C3H4AgN3 (Pna21): theory against experiment

Volume. Calculations give 9.75 Å³/atom with r2SCAN+rVV10. In the lab it is 10.56 Å³/atom (293 K, diffraction).